monoclinic Ti1 W1 (P2<sub>1</sub>/m), biaxially strained by +1.5% in the (001) plane by DFT (r2SCAN) → density of states within about 0.2 eV of the Fermi level 1.072 states/eV per atom, mean Fermi velocity 3.464 10⁵ m/s, energy relative to the unstrained cell 5.442 meV/atom, mean in-plane stress, positive in tension 3.653 GPa
tetragonal Cu3 Nb1 Ti1 (I4mm), biaxially strained by +1% in the (001) plane by DFT (PBEsol) → density of states within about 0.2 eV of the Fermi level 0.583 states/eV per atom, spin polarisation near the Fermi level 3.10 %, largest spin moment on one atom 0.168 μB, energy relative to the unstrained cell 1.099 meV/atom, mean in-plane stress, positive in tension 1.455 GPa
B2 RuAl (Pm-3m), -2.4% uniaxial strain along [001] by DFT-LDA → density of states within about 0.2 eV of the Fermi level 0.785 states/eV per atom, mean Fermi velocity 5.585 10⁵ m/s
monoclinic Ta1 W7 (P2/m), -2.25% [001] uniaxial strain by DFT-LDA → density of states within about 0.2 eV of the Fermi level 0.413 states/eV per atom
TiMoCSi (R3m), +3.6% shear strain between [11-20] and [1-100] by TPSS → density of states within about 0.2 eV of the Fermi level 0.756 states/eV per atom, mean Fermi velocity 3.391 10⁵ m/s
rock-salt LaSb, at p = 0.5 GPa by AM05 → density of states within about 0.2 eV of the Fermi level 0.159 states/eV per atom, mean Fermi velocity 5.110 10⁵ m/s
V6AlSb (Pm-3), -3% biaxial strain in the (111) plane by DFT (PBE) → density of states within about 0.2 eV of the Fermi level 1.274 states/eV per atom, mean in-plane stress, positive in tension -6.037 GPa
PdAu (Pm-3m) by AM05 → density of states within about 0.2 eV of the Fermi level 0.645 states/eV per atom, mean Fermi velocity 4.704 10⁵ m/s, shear modulus (Hill average) 39.29 GPa, Young's modulus (Hill average) 110.0 GPa, elastic constant C11 191.4 GPa, elastic constant C12 178.9 GPa
trigonal C1 Hf4 In2 N1 (P-3m1) by DFT (PBE) → density of states within about 0.2 eV of the Fermi level 0.348 states/eV per atom
Ni (Fm-3m) by DFT (r2SCAN) → density of states within about 0.2 eV of the Fermi level 1.257 states/eV per atom, mean Fermi velocity 3.485 10⁵ m/s, spin polarisation near the Fermi level -77.18 %, largest spin moment on one atom 0.833 μB [observed: ordered moment 0.62 μB (for Ni, neutron scattering)]
PbSiSb2 (R3m) by DFT (PBEsol) → density of states within about 0.2 eV of the Fermi level 0.413 states/eV per atom, mean Fermi velocity 6.496 10⁵ m/s
Sr2TiNbO6 (P4/mmm), +4.5% shear strain between [110] and [001] by DFT (PBE) → density of states within about 0.2 eV of the Fermi level 0.194 states/eV per atom
rhombohedral Hf1 N5 Ta2 Zr2 (R-3m) by rSCAN → density of states within about 0.2 eV of the Fermi level 0.329 states/eV per atom
tetragonal Fe4 Pd1 (I4/mmm) by revPBE → density of states within about 0.2 eV of the Fermi level 0.863 states/eV per atom, spin polarisation near the Fermi level -69.04 %, largest spin moment on one atom 2.904 μB
cubic Ag1 Ga1 Pt1 Sc1 (F-43m) by DFT (PBEsol) → density of states within about 0.2 eV of the Fermi level 0.388 states/eV per atom, mean Fermi velocity 6.122 10⁵ m/s
trigonal N4 Nb1 Ti1 V2 (P3m1), biaxially strained by -1.5% in the (0001) plane by DFT (r2SCAN) → density of states within about 0.2 eV of the Fermi level 0.432 states/eV per atom
ZnSnBi2 (R3m), +3% shear strain between [11-20] and [0001] by DFT (PBE) → density of states within about 0.2 eV of the Fermi level 0.170 states/eV per atom, mean Fermi velocity 5.656 10⁵ m/s, energy relative to the unstrained cell 1.080 meV/atom, shear stress 0.277 GPa
orthorhombic Au1 Co1 Nb1 Y1 (Amm2), at p = 6 GPa by DFT (PBEsol) → density of states within about 0.2 eV of the Fermi level 0.527 states/eV per atom, mean Fermi velocity 3.335 10⁵ m/s
A15 V<sub>3</sub>Pt (Pm-3n), biaxially strained by +3% in the (110) plane by DFT (r2SCAN) → density of states within about 0.2 eV of the Fermi level 1.282 states/eV per atom
Mo6PtAl (Pm-3), +1% uniaxial strain along [001] by DFT (PBE) (remark: doubtful) → density of states within about 0.2 eV of the Fermi level 0.616 states/eV per atom
In2NiSn (P3m1), at 8 GPa by DFT (PBE) → density of states within about 0.2 eV of the Fermi level 0.501 states/eV per atom
orthorhombic B4 V3 (Immm), biaxially strained by +2% in the (010) plane by DFT-LDA → density of states within about 0.2 eV of the Fermi level 0.420 states/eV per atom
orthorhombic Al1 As1 Ti1 (Fdd2), +3.6% (001) biaxial strain, out-of-plane dimension fixed by DFT (PBE) → density of states within about 0.2 eV of the Fermi level 0.390 states/eV per atom, energy relative to the unstrained cell 35.69 meV/atom, mean in-plane stress, positive in tension 9.500 GPa
cubic C1 Li1 (Fm-3m) by r2SCAN+D3(BJ) → density of states within about 0.2 eV of the Fermi level 0.546 states/eV per atom, mean Fermi velocity 5.621 10⁵ m/s, energy relative to the Immm structure 2116 meV/atom